We ran PBE+D3(BJ) on TiS2 (P-3m1) (under biaxial strain of +1% in the (0001) plane) and found that its lattice parameter a is 3.391 Å, its lattice parameter c is 5.489 Å, its calculated density is 3.402 g cm⁻³, its average nearest-neighbor distance is 2.416 Å, its minimum first-shell coordination distance d_min of Ti is 2.416 Å and its first-shell Ti bond distance (max.) is 2.416 Å. When unstrained TiS2 (CdI2 type, P-3m1) is measured, a = 3.407, c = 5.695 Å (single crystal, X-ray diffraction) and the density is 3.242 g/cm³ (single crystal, measured density). We ran r²SCAN on ordered PbSnSe1.5S0.5 (I4/mmm) (pressure: 1 GPa) and found that its lattice parameter a is 6.015 Å, its lattice parameter c is 12.05 Å, its calculated density is 7.014 g cm⁻³, its average nearest-neighbor distance is 2.980 Å, its minimum first-shell coordination distance d_min of S is 2.933 Å and its first-shell S bond distance (max.) is 3.007 Å. We ran GGA-PBEsol on W2MoO9 (Cmmm) (under biaxial strain of -3% in the (001) plane) and found that its lattice parameter a is 7.185 Å, its b-axis length is 12.41 Å, its lattice parameter c is 3.816 Å, its calculated density is 5.930 g cm⁻³, its average nearest-neighbor distance is 1.872 Å and its minimum first-shell coordination distance d_min of W is 1.867 Å. We ran r²SCAN+D3(BJ) on SnCl4 (P2/c) (under biaxial strain of +2.4% in the (001) plane) and found that its lattice parameter a is 6.458 Å, its b-axis length is 7.365 Å, its lattice parameter c is 6.161 Å, its calculated density is 3.139 g cm⁻³, its average nearest-neighbor distance is 2.396 Å and its minimum first-shell coordination distance d_min of Cl is 2.322 Å. When SnNbMoSe6 (P3m1) (pressure: 4 GPa) is calculated with rev-vdW-DF2, the lattice parameter a is 3.515 Å, the lattice parameter c is 17.57 Å, the calculated density is 6.899 g cm⁻³, the average nearest-neighbor distance is 2.610 Å, the minimum first-shell coordination distance d_min of Sn is 2.649 Å and the first-shell Sn bond distance (max.) is 2.654 Å. When InLiO (P4/mmm) is calculated with GGA-PBEsol, the lattice parameter a is 2.981 Å, the lattice parameter c is 4.459 Å, the calculated density is 5.772 g cm⁻³, the average nearest-neighbor distance is 2.149 Å, the minimum first-shell coordination distance d_min of Li is 2.108 Å and the first-shell Li bond distance (max.) is 2.108 Å. We ran GGA-PBE on Cr2RuBC (Pnnm) and found that its lattice parameter a is 6.992 Å, its b-axis length is 9.599 Å and its lattice parameter c is 2.865 Å. When ordered Na0.5Li1.5CrO3 (P2/c) is calculated with PBE+U, the lattice parameter a is 5.253 Å, the b-axis length is 8.802 Å, the lattice parameter c is 5.108 Å and the conventional unit cell angle β is 107.8 °. When ordered Sn0.5Ge0.5O2 (Cmmm) (+2% strain applied along the [001] axis) is calculated with GGA-PBE, the lattice parameter a is 6.468 Å, the b-axis length is 6.609 Å, the lattice parameter c is 3.145 Å, the calculated density is 6.307 g cm⁻³, the average nearest-neighbor distance is 1.953 Å and the minimum first-shell coordination distance d_min of Sn is 2.066 Å. When ordered YSc1.5Al0.5N3 (P3m1) is calculated with LDA, the lattice parameter a is 3.195 Å, the lattice parameter c is 15.56 Å, the calculated density is 5.114 g cm⁻³, the average nearest-neighbor distance is 2.239 Å, the minimum first-shell coordination distance d_min of N is 2.143 Å and the first-shell N bond distance (max.) is 2.346 Å. When ScInSi2O7 (C2) (under biaxial strain of +1% in the (010) plane) is calculated with GGA-PBEsol, the lattice parameter a is 6.636 Å, the b-axis length is 8.488 Å, the lattice parameter c is 4.764 Å, the calculated density is 4.160 g cm⁻³, the average nearest-neighbor distance is 1.723 Å and the minimum first-shell coordination distance d_min of Si is 1.627 Å. When Si2CGe (R3m) is calculated with GGA-PBE, the lattice parameter a is 3.447 Å, the lattice parameter c is 17.91 Å, the calculated density is 3.807 g cm⁻³, the average nearest-neighbor distance is 2.044 Å, the minimum first-shell coordination distance d_min of C is 1.913 Å and the first-shell C bond distance (max.) is 2.061 Å. We ran GGA-PBEsol on ordered Hf0.5Ti0.5Se2 (P-4m2) and found that its lattice parameter a is 4.483 Å, its lattice parameter c is 6.509 Å, its calculated density is 6.882 g cm⁻³, its average nearest-neighbor distance is 2.603 Å, its minimum first-shell coordination distance d_min of Se is 2.577 Å and its first-shell Se bond distance (max.) is 3.359 Å. We ran LDA on Hg3Zn5S8 (Pm) (+3% uniaxial strain along [010]) and found that its lattice parameter a is 6.681 Å, its b-axis length is 3.971 Å, its lattice parameter c is 12.65 Å, its calculated density is 5.864 g cm⁻³, its average nearest-neighbor distance is 2.338 Å and its minimum first-shell coordination distance d_min of Hg is 2.492 Å. We ran GGA-PBE on Ba2SnTiO6 (P4/mmm) and found that its lattice parameter a is 4.119 Å, its lattice parameter c is 8.197 Å, its calculated density is 6.414 g cm⁻³, its average nearest-neighbor distance is 2.192 Å, its minimum first-shell coordination distance d_min of Ti is 1.969 Å and its first-shell Ti bond distance (max.) is 2.060 Å. When LiFeC2O6 (R32) (-0.75% uniaxial strain along [0001]) is calculated with GGA-PBE, the lattice parameter a is 4.636 Å, the lattice parameter c is 16.12 Å, the calculated density is 3.035 g cm⁻³, the average nearest-neighbor distance is 1.468 Å, the minimum first-shell coordination distance d_min of C is 1.296 Å and the first-shell C bond distance (max.) is 1.296 Å. When In4Al2P3Sb3 (P3m1) is calculated with GGA-PBEsol, the lattice parameter a is 4.298 Å, the lattice parameter c is 21.08 Å, the calculated density is 4.782 g cm⁻³ and the average nearest-neighbor distance is 2.565 Å. When InAu7O4 (C2/m) is calculated with GGA-PBE, the lattice parameter a is 7.095 Å, the b-axis length is 6.611 Å, the lattice parameter c is 9.963 Å, the calculated density is 11.19 g cm⁻³, the average nearest-neighbor distance is 2.093 Å and the conventional unit cell angle β is 98.46 °. When Pd8In3Sn (P-6m2) is calculated with r²SCAN, the lattice parameter a is 4.538 Å, the lattice parameter c is 11.27 Å, the calculated density is 10.86 g cm⁻³, the average nearest-neighbor distance is 2.686 Å, the minimum first-shell coordination distance d_min of Sn is 2.620 Å and the first-shell Sn bond distance (max.) is 2.973 Å. When RuCo2Cu (Cm) is calculated with GGA-PBE, the lattice parameter a is 8.605 Å, the b-axis length is 2.549 Å, the lattice parameter c is 4.467 Å, the calculated density is 9.752 g cm⁻³, the average nearest-neighbor distance is 2.515 Å and the conventional unit cell angle β is 100.9 °. When Mg4Cr3B5 (C2/m) is calculated with GGA-PBE, the lattice parameter a is 10.05 Å, the b-axis length is 4.148 Å, the lattice parameter c is 9.303 Å and the conventional unit cell angle β is 118.7 °. We ran GGA-PBEsol on Sb2FeGaO6 (R3) (under biaxial strain of -1% in the (0001) plane) and found that its lattice parameter a is 5.499 Å, its lattice parameter c is 14.02 Å, its calculated density is 6.310 g cm⁻³, its average nearest-neighbor distance is 1.946 Å, its minimum first-shell coordination distance d_min of O is 1.909 Å and its first-shell O bond distance (max.) is 2.179 Å. We ran GGA-PBEsol on Mo3Mn3Pt2 (P-6m2) (+1.6% strain applied along the [1-100] axis) and found that its lattice parameter a is 5.495 Å, its lattice parameter c is 4.208 Å, its calculated density is 12.86 g cm⁻³, its average nearest-neighbor distance is 2.564 Å, its minimum first-shell coordination distance d_min of Mo is 2.560 Å and its first-shell Mo bond distance (max.) is 2.909 Å. We ran GGA-PBE on ilmenite-type MnSnO3 and found that its lattice parameter a is 5.419 Å, its lattice parameter c is 14.65 Å, its calculated density is 5.926 g cm⁻³, its average nearest-neighbor distance is 2.086 Å, its minimum first-shell coordination distance d_min of Sn is 2.077 Å and its first-shell Sn bond distance (max.) is 2.158 Å. When it is measured, a = 5.359, c = 14.505 Å (diffraction). We ran PBE+D3(BJ) on ordered WS1.25Se0.75 (Pm) (Pm configuration, 25% heteroatomic pairs) and found that its lattice parameter a is 5.538 Å, its b-axis length is 3.198 Å, its lattice parameter c is 12.38 Å, its calculated density is 8.581 g cm⁻³, its average nearest-neighbor distance is 2.439 Å and its conventional unit cell angle β is 90.01 °. We ran GGA-PBEsol on Nb3VSe6 (P6322) (+2.25% strain applied along the [1-100] axis) and found that its lattice parameter a is 6.056 Å, its lattice parameter c is 12.49 Å, its calculated density is 6.816 g cm⁻³, its average nearest-neighbor distance is 2.528 Å, its minimum first-shell coordination distance d_min of Se is 2.499 Å and its first-shell Se bond distance (max.) is 2.618 Å. When Ti7NiSi8 (Pm) (under biaxial strain of -1.2% in the (001) plane) is calculated with r²SCAN, the lattice parameter a is 6.298 Å, the b-axis length is 3.590 Å, the lattice parameter c is 10.08 Å, the calculated density is 4.509 g cm⁻³, the average nearest-neighbor distance is 2.440 Å and the minimum first-shell coordination distance d_min of Ti is 2.507 Å. We ran GGA-PBE on C16 Al2Cu and found that its lattice parameter a is 6.055 Å, its lattice parameter c is 4.886 Å, its calculated density is 4.357 g cm⁻³ and its average nearest-neighbor distance is 2.538 Å. Measurements on it find a = 6.05, c = 4.88 Å (C16) and a density of 4.36 g/cm³ (θ). When ordered MgSn0.5Ge0.5O3 (R3) (+1% strain applied along the [11-20] axis) is calculated with GGA-PBE, the lattice parameter a is 5.176 Å, the lattice parameter c is 14.01 Å, the calculated density is 5.116 g cm⁻³, the average nearest-neighbor distance is 1.979 Å, the minimum first-shell coordination distance d_min of Ge is 1.901 Å and the first-shell Ge bond distance (max.) is 2.006 Å. We ran r²SCAN on TaNb4VN6 (P-6) and found that its lattice parameter a is 5.178 Å, its lattice parameter c is 5.731 Å, its calculated density is 8.579 g cm⁻³, its average nearest-neighbor distance is 2.072 Å, its minimum first-shell coordination distance d_min of Nb is 2.037 Å and its first-shell Nb bond distance (max.) is 2.148 Å. We ran GGA-PBE on Sr3CrN3 (P63/m) (+2% uniaxial strain along [0001]) and found that its lattice parameter a is 7.767 Å, its lattice parameter c is 5.357 Å, its calculated density is 4.235 g cm⁻³, its average nearest-neighbor distance is 2.148 Å, its minimum first-shell coordination distance d_min of N is 1.728 Å and its first-shell N bond distance (max.) is 1.728 Å. In experiments on unstrained Sr3CrN3 (P63/m), a = 7.724, c = 5.249 Å (single crystal, single-crystal X-ray diffraction). We ran GGA-PBEsol on gamma-TiCu and found that its lattice parameter a is 3.082 Å, its lattice parameter c is 5.843 Å, its calculated density is 6.668 g cm⁻³, its average nearest-neighbor distance is 2.569 Å, its minimum first-shell coordination distance d_min of Ti is 2.608 Å and its first-shell Ti bond distance (max.) is 3.125 Å. As measured, TiCu (P4/nmm) has a = 3.108 Å (B11). As measured, TiCu (amorphous) has a density of 6.25 g/cm³.